{"compound": "AgRhW2", "space_group": "P4/mmm", "method": "PET-MAD-S 1.6 (machine-learned potential)", "elastic constant C44 [GPa]": 113.9, "largest normal-mode wavenumber at the simulation cell's Brillouin-zone center [cm^-1]": 224.5, "Poisson's ratio (Voigt–Reuss–Hill average)": 0.361}
{"compound": "IrCoSi", "space_group": "P4/nmm", "method": "PET-OMat-S (machine-learned potential)", "formation enthalpy [eV/atom]": -0.42}
{"compound": "Mo4Ir2PtAg", "space_group": "Pmm2", "method": "SG4", "formation enthalpy [eV/atom]": -0.13}
{"compound": "Ba2CPNBr2", "space_group": "Cm", "method": "TASK", "calculated Eg [eV]": 3.94}
{"compound": "tetragonal YNbO4", "space_group": "I41/a", "method": "DFT-PBEsol", "volume [Å³/atom]": 12.1, "experiment": "YNbO4 (C2/c): volume 12.36 Å³/atom (diffraction)"}
{"compound": "AlFe2GaIr2Ti2", "space_group": "P-4m2", "system": "1 + 1 superlattice", "method": "DFT-PBEsol", "volume [Å³/atom]": 13.0}
{"compound": "BPd2", "space_group": "I4/mcm", "method": "DFT (LDA)", "mean density of states in a window of roughly ±0.4 eV centred on EF [states/eV per atom]": 0.393}
{"compound": "LiPd2", "space_group": "Fd-3m", "method": "DFT-HSE06", "mean density of states in a window of roughly ±0.4 eV centred on EF [states/eV per atom]": 0.324}
{"compound": "CHf3NZr3", "space_group": "P3", "system": "1 + 1 superlattice", "method": "DFT-HSE06", "mean density of states in a window of roughly ±0.4 eV centred on EF [states/eV per atom]": 0.462}
{"compound": "ordered Ir2Si0.5Ge0.5", "space_group": "Pmc2_1", "system": "1 + 1 superlattice", "method": "DFT-r2SCAN", "average distance between Ge and its 7 nearest neighbours [Å]": 2.536}
{"compound": "AgBa2CuSb2", "space_group": "P-6m2", "system": "1 + 1 superlattice", "method": "DFT (LDA)", "calculated Eg [eV]": 0.00}
{"compound": "ErGe3Ir", "space_group": "I4mm", "method": "DFT-PBEsol", "calculated Eg [eV]": 0.00}